First-principles data

wurtzite HgTe | B3PW91 (remark: doubtful: the run may have ended in a false, metastable or unconverged electronic or spin state) | calculated Eg: 0.0 eV [experimental value: HgTe (phase not stated): band gap = 0.0 eV (zero-gap material)]
Cr2B3 in Cmcm | r²SCAN | a-axis lattice constant: 2.908 Å | length of lattice vector b: 18.10 Å | c: 2.932 Å | crystal density: 5.872 g/cm3 | mean NN distance: 1.903 Å [experimental value: a = 3.018, b = 18.13, c = 2.951 Å (powder, X-ray diffraction, on the paper's own axes), density = 5.6 g/cm³ (theoretical density)]
RbMgBiCl6 in P312, at 3 GPa | HSE06 | strong-absorption edge at α = 10 × 10⁴ cm⁻¹: 5.130 eV | 589 nm reflectivity: 8.902 % | optical constant n at 589 nm: 1.851 | optical extinction coefficient at a wavelength of 589 nm: 0.000 | optical constant n at 193 nm: 2.483 | optical extinction coefficient at a wavelength of 193 nm: 0.650
LaBi2O4Cl in P4/mmm, +1% biaxial strain in the (001) plane | PBEsol | strong-absorption edge at α = 10 × 10⁴ cm⁻¹: 3.352 eV | 589 nm reflectivity: 21.26 % | optical constant n at 589 nm: 2.708 | optical extinction coefficient at a wavelength of 589 nm: 0.084 | optical constant n at 193 nm: 1.760 | optical extinction coefficient at a wavelength of 193 nm: 1.919
Sc2Cu2GeSiSb2 in P-4m2 | r²SCAN | crystal density: 6.320 g/cm3 | mean NN distance: 2.728 Å | a-axis lattice constant: 3.922 Å | c: 9.589 Å | mean bond length between the Sc site and its 8 nearest neighbours: 2.912 Å
Cu9In2Ge in P4/mmm, -1% equibiaxial strain in (110) | LDA | near-Fermi-level density of states (DOS, window half-width ≈ 0.4 eV): 0.294 states/eV per atom | ΔE vs. the undeformed cell: 2.072 meV atom⁻¹ | mean in-plane normal stress in the tension-positive convention: -2.605 GPa
Ti4TaAl5 in P4/mmm, +1.6% biaxial strain in the (001) plane | r²SCAN | cell volume per atom: 16 Å³/atom
Nb15V in Cmmm, under +2.25% shear between [001] and [100] | PBEsol (remark: doubtful) | ΔE vs. the undeformed cell: 0.649 meV atom⁻¹
Rb2AuCuSe2 in C2/m | r²SCAN | calculated direct band gap: 1.749 eV
NbIr2 in Cmcm | r²SCAN | cell volume per atom: 15 Å³/atom
C5As4 in R3c | BEEF-vdW | cell volume per atom: 29 Å³/atom
InGa2AlSb4 in P-42m | r²SCAN | elastic constant C13: 37.58 GPa | elastic constant C33: 81.40 GPa | elastic constant C44: 37.33 GPa | VRH Poisson's ratio: 0.258 | HV (empirical estimate): 4.495 GPa | isotropic aggregate VP: 4.183 km/s
Sc2Se3 in Fddd, -1% biaxial strain in the (001) plane | PET-OMAD-S (machine-learned potential) | ΔE vs. the undeformed cell: 1.476 meV atom⁻¹ | mean in-plane normal stress in the tension-positive convention: -1.042 GPa
PuNi2Si2 in I4/mmm | HSE06 | net spin moment: 0.0 μ_B/atom
Mo3P2 in P4/mbm | SOGGA11 | 589 nm reflectivity: 65.70 % | optical constant n at 589 nm: 2.792 | optical extinction coefficient at a wavelength of 589 nm: 4.264 | optical constant n at 193 nm: 2.129 | optical extinction coefficient at a wavelength of 193 nm: 2.510
LaCrO3 in Imma | ωB97X | net spin moment: 0.0 μ_B/atom